hcp Pb [P63/mmc]; DFT-PBE; density 10.91 g/cm³; mean distance to the nearest neighbour 3.533 Å; lattice constant a 3.533 Å; lattice constant c 5.834 Å; mean distance from the Pb site to its 12 nearest neighbours 3.546 Å; vs measured: a = 3.48, c = 5.59 Å (diffraction); Pb (Fm-3m): density = 11.34 g/cm³ (at STP)
hexagonal In₂GaAlO₆ [P-6m2, no. 187]; DFT-PBEsol; density 6.230 g/cm³; mean distance to the nearest neighbour 1.964 Å; lattice constant a 3.293 Å; lattice constant c 11.98 Å; mean distance from the In site to its 6 nearest neighbours 2.183 Å
ω-Nb [P6/mmm, no. 191]; DFT-PBEsol; density 8.671 g/cm³; mean distance to the nearest neighbour 2.650 Å; lattice constant a 4.823 Å; lattice constant c 2.650 Å; mean distance from the Nb site to its first shell of neighbours 2.961 Å; vs measured: Nb (bcc, Im-3m): density = 8.58 g/cm³
monoclinic HfGe₃O₈ [C2/m, no. 12]; DFT-PBEsol; density 7.151 g/cm³; mean distance to the nearest neighbour 1.913 Å; lattice constant a 8.986 Å; lattice constant b 5.986 Å; lattice constant c 4.529 Å; β of the conventional cell 91.03 °